Simulation summary

At the r²SCAN level, beta-Sn (I41/amd) (+0.5% uniaxial strain along [100]) (remark: without LO-TO splitting) shows a highest phonon wavenumber at q = 0 (without LO–TO splitting) of 126 cm^-1. As measured, Sn (β-Sn, I41/amd) has a highest zone-centre phonon of 126.6 cm⁻¹ (Γ5 mode, zero-pressure value of fit to pressure data, Raman spectroscopy). According to r2SCAN+D3(BJ), monoclinic As$_2$Te$_3$ (-3% uniaxial strain parallel to [001]) (remark: without LO-TO splitting) has a highest phonon wavenumber at q = 0 (without LO–TO splitting) of 203 cm^-1. In experiments on unstrained As2Te3 (alpha, monoclinic, C2/m), the highest zone-centre phonon is 200 cm⁻¹ (powder, 300 K, Raman spectroscopy). According to PET-MAD-S 1.6+D3(BJ) (machine-learned potential), AsSe$_2$S$_3$F (#1) (remark: without LO-TO splitting) has a highest phonon wavenumber at q = 0 (without LO–TO splitting) of 563 cm^-1. At the HSE06 level, AlNi$_4$Sc (#65) (remark: without LO-TO splitting) shows a highest phonon wavenumber at q = 0 (without LO–TO splitting) of 442 cm^-1.